DFT results

Calculations on HfVTiO6 (hafnium vanadium titanium oxide) (P3m1, #156) (at 10 GPa) with LDA yield a V/N of 9 Å³ per atom.
With GGA-PBEsol, we obtain for Ag2CoAl intermetallic (P4/mmm, #123) (at 6 GPa) a V/N of 14 Å³ per atom.
Calculations on Ta6MnCoC8 (tantalum manganese cobalt carbide) (C2/m, #12) (biaxially strained by +1% in the (100) plane) with GGA-PBEsol yield a V/N of 10 Å³ per atom.
With LDA, we obtain for ordered MgSn0.5Si0.5N2 (I-4, #82) (+1.5% [100] uniaxial strain) a V/N of 12 Å³ per atom.
With GGA-PBE, we obtain for Ge1 Si9 Ta1 W4 (I4mm, #107) (biaxially strained by -0.5% in the (001) plane) a V/N of 14 Å³ per atom.
Calculations on CaMn2Sb2 (calcium manganese antimonide) (P-3m1, #164) (at 6 GPa) with r²SCAN yield a V/N of 24 Å³ per atom.
With GGA-PBE, we obtain for Br1 P1 Pd1 (P2_12_12_1, #19) (biaxially strained by -1.5% in the (100) plane) a V/N of 21 Å³ per atom.
Calculations on Ga2 Ge2 Te5 (R3m, #160) with LDA yield a V/N of 26 Å³ per atom.
With GGA-PBEsol, we obtain for K4HgP2 (potassium mercury phosphide) (R-3m, #166) a V/N of 35 Å³ per atom. Experimentally, K4HgP2 (R-3m) has a volume of 35.78 Å³/atom (diffraction).
With MACE-MPA-0 (machine-learned potential), we obtain for Al3 B3 N8 Sc2 (Pm, #6) (at 2 GPa) a V/N of 9 Å³ per atom.
With PET-OMat-S (machine-learned potential), we obtain for Ge2 Si2 Ta1 Ti1 (F222, #22) a V/N of 15 Å³ per atom.
With rVV10, we obtain for 2H-WTe2 (+1.5% [1-100] uniaxial strain) a V/N of 27 Å³ per atom.
With MACE-MPA-0 (machine-learned potential), we obtain for Ba1 Ce1 Na1 O6 Sb1 (F-43m, #216) a V/N of 15 Å³ per atom.
With GGA-PBEsol, we obtain for Cs2LiSbI6 (Fm-3m) (+1.5% biaxial strain in the (001) plane) a V/N of 42 Å³ per atom.
With MACE-MPA-0 (machine-learned potential), we obtain for LaLuO3 (P3m1) a V/N of 15 Å³ per atom.
Calculations on ZrV3O8 (zirconium vanadium oxide) (C2/m, #12) (-3% [010] uniaxial strain) with PET-OMat-S (machine-learned potential) yield a V/N of 11 Å³ per atom.